Calculated properties

compound, symmetry, case, experimental value, functional, remark, result
MoRu, R-3m, -, -, PET-OMat-S (machine-learned potential), -, V/N 14.8 Å^3/atom
AlGePt5, P4/mmm, -, -, DFT (PBEsol), -, DOS within ~0.2 eV of EF 0.460 states/eV per atom; shear modulus (VRH average) 88.75 GPa; Young's modulus E in the Hill approximation 235.6 GPa; elastic stiffness c11 319.2 GPa; elastic stiffness c12 199.5 GPa; elastic stiffness c13 175.8 GPa
Al5As4B2Bi3, R3m, -, -, DFT (r2SCAN), -, V/N 23.8 Å^3/atom
Mn3Ni7PdPt, Pmmm, -, -, DFT (LDA), -, magnetization M 1.07 Bohr magnetons per atom
Al2BaO6Zr, P21/c, pressurized to 10 GPa, -, vdW-DF-C09, -, harmonic mean of the directional hole effective masses 1.411 m₀
MnO3Zr, R3c, -0.75% (0001) biaxial strain, -, hybrid DFT (HSE06), -, magnetization M 0.00 Bohr magnetons per atom
AuCrRh, P4/nmm, -, -, DFT (r2SCAN), not the ground state; doubtful, V/N 14.3 Å^3/atom
AgBi2FS3, P21/m, -, -, PBEsol+D3, -, calculated bandgap energy 0.39 eV
SiO2, P6222, -0.8% uniaxial strain along [0001], unstrained SiO2 (P6222): volume = 13.23 Å³/atom (diffraction), PET-OMat-S+D3(BJ) (machine-learned potential), -, V/N 13.8 Å^3/atom
Ge2Ni2PtW, P4mm, -, -, PET-OMat-S (machine-learned potential), -, shear modulus (VRH average) 48.11 GPa; Young's modulus E in the Hill approximation 133.1 GPa; elastic stiffness c11 219.4 GPa; elastic stiffness c12 165.7 GPa; elastic stiffness c13 167.9 GPa; elastic stiffness c33 286.9 GPa
Al3Hf2Ru, P63/mmc, -, -, PET-OMat-S (machine-learned potential), -, shear modulus (VRH average) 86.42 GPa; Young's modulus E in the Hill approximation 214.3 GPa; elastic stiffness c11 235.5 GPa; elastic stiffness c12 86.31 GPa; elastic stiffness c13 85.73 GPa; elastic stiffness c33 248.9 GPa
Al3As2InN2, Cm, -, -, DFT (r2SCAN), -, unit-cell edge length a 12.76 angstrom; b lattice parameter 3.739 angstrom; c-axis lattice parameter 6.280 angstrom; volumetric mass density 4.568 g cm⁻³; average nearest-neighbour interatomic distance 2.066 angstrom; cell angle beta (conventional cell) 115.0 deg
C8H8OS2, P-1, +1% (001) biaxial strain, -, r2SCAN+D3(BJ), -, harmonic mean of the directional hole effective masses 4.249 m₀; strain energy Es 0.086 meV/atom; mean in-plane stress (negative in compression) 0.200 GPa
Cr3CsK2Te6, C2/m, ferromagnetic (100) planes stacked antiferromagnetically, -, optPBE-vdW, "doubtful: the k-points may have missed a band edge, or a crossing of bands", calculated bandgap energy 0.41 eV
AlMgScTe4, I-4, -0.5% strain applied along the [110] axis, -, hybrid DFT (HSE06), -, V/N 34.7 Å^3/atom
BiCu3In2, Amm2, pressurized to 10 GPa, -, PET-MAD-S 1.6 (machine-learned potential), -, V/N 17.1 Å^3/atom
MgSc3Se, Cmcm, -, -, SevenNet-l3i5 (machine-learned potential), doubtful: it relaxed to a cell whose proportions differ from the given one's by over 8%, shear modulus (VRH average) 21.50 GPa; Young's modulus E in the Hill approximation 58.74 GPa; Poisson's ratio (Voigt–Reuss–Hill average) 0.366; longitudinal wave velocity of the polycrystalline aggregate 5.429 km s⁻¹; vt (polycrystal) 2.494 km s⁻¹; Debye temperature ΘD from the average sound velocity 294.7 K
GeS7Sb4, P-3m1, "(0001) in-plane biaxial strain of +1.5%, no out-of-plane cell relaxation", -, EV93, -, calculated bandgap energy 0.64 eV
CMo2Sn2, P63/mmc, -, -, DFT (r2SCAN), -, formation energy 0.07 eV atom⁻¹
Au4Mg3Mn, I4/mmm, +0.75% (001) biaxial strain, -, DFT (PBEsol), -, magnetization M 0.50 Bohr magnetons per atom
Mg2RuFeO6, R3, R3 order with 100% unlike pairs, -, MGGAC, doubtful: the result may owe much to the strain of another method's geometry, magnetization M 0.80 Bohr magnetons per atom
nitronium nitrate (N2O5), -, -, -, r2SCAN+D3(BJ), -, average electron effective mass 7.07 m₀
Rb2SeSnTe, P21/m, -, -, hybrid DFT (HSE06), -, calculated bandgap energy 1.27 eV
Hg2S5SnZn2, C2221, -, -, hybrid DFT (HSE06), -, calculated lowest direct bandgap 1.446 eV